Computed values

Q: What does r²SCAN give for ordered Mg2Sc3Hf0.5Zr0.5 [I4/mmm] (+1% biaxial strain in the (001) plane)?
A: The mean atomic volume is 24 Å³ per atom.

Task: estimate the GGA-PBEsol result for Lu5FeAg4 [P4/mmm] (on the lattice of Sc5FeAg4).
Answer: density of states within about 0.2 eV of the Fermi energy 0.609 states/eV per atom

As measured, HgSe (F-43m) has a volume of 27.98 Å³/atom (diffraction).
Task: estimate the GGA-PBEsol result for rock-salt HgSe [Fm-3m].
Answer: mean atomic volume 23 Å³ per atom

When C7H7NO3S (P-1) is measured, a = 6.152, b = 7.855, c = 7.994 Å (single crystal, 120 K, single-crystal X-ray diffraction, on the paper's own axes).
Task: estimate the r²SCAN+D3(BJ) result for C7H7NO3S [P-1].
Answer: cell parameter a 6.083 Å, b 7.687 Å, lattice parameter c 7.950 Å, calculated density 1.663 g/cc, average nearest-neighbor distance 1.181 Å and shortest center-to-vertex distance in the N coordination polyhedron 1.225 Å

Task: estimate the GGA-PBEsol result for MgTiN2 [Pnma].
Answer: hole conductivity effective mass (directional harmonic mean) 0.399 m_e

Task: estimate the GGA-PBEsol result for FeIr6Al [P4/mmm] (spins 120° spiral).
Answer: average nearest-neighbor distance 2.663 Å

Q: What does r²SCAN give for hexagonal-diamond Ge [P63/mmc] (+3% shear strain between [0001] and [1-100])?
A: The E_strain is 2.839 meV per atom and the shear stress σ_s is 1.316 GPa.

Task: estimate the SG4 result for V2Si [I4/mcm].
Answer: mean atomic volume 13 Å³ per atom